Calculations on MnRhNiPb (space group F-43m) with PET-OMat-S (machine-learned potential) yield a volume of 15.7 Å³/atom.

With DFT-PBEsol, we obtain for Y4As2S3 (space group P-6m2) a volume of 24.5 Å³/atom.

Calculations on TiZrSi2 (space group Pmn21) (+0.8% biaxial strain parallel to (010)) with PET-OMat-S (machine-learned potential) yield a volume of 16.5 Å³/atom.

Calculations on Ni2KPBr (space group I4mm) (at 2 gigapascals) with DFT-PBE yield a volume of 19.6 Å³/atom.

Calculations on InGaSbBi (space group R3m) with DFT-PBEsol yield a volume of 33.3 Å³/atom.

With PET-OMat-S (machine-learned potential), we obtain for TaSiC2 (space group P3m1) (+3% biaxial strain parallel to (0001)) a volume of 12.9 Å³/atom.

Calculations on rutile GeO2 with DFT-PBE yield a volume of 9.8 Å³/atom. Experimentally, it has a volume of 9.26 Å³/atom (diffraction).

With SevenNet-0 (machine-learned potential), we obtain for Ti7C2N5 (space group C2/m) (C2/m order with 43% unlike pairs) a volume of 9.7 Å³/atom.

With AM05, we obtain for GaIn2Sb3 (space group Imm2) (+2.4% axial strain in the [100] direction) a volume of 33.2 Å³/atom.

Calculations on BaSrTi2O6 (space group P4/mmm) (P4/mmm order with 33% unlike pairs) with SevenNet-l3i5+D3(BJ) (machine-learned potential) yield a volume of 12.4 Å³/atom.

With PET-OMat-S (machine-learned potential), we obtain for BaSrHf2O6 (space group P4/mmm) (at 2.5 GPa) a volume of 14.3 Å³/atom.

With rev-vdW-DF2, we obtain for SnZrS4 (space group P-3m1) a volume of 22.6 Å³/atom.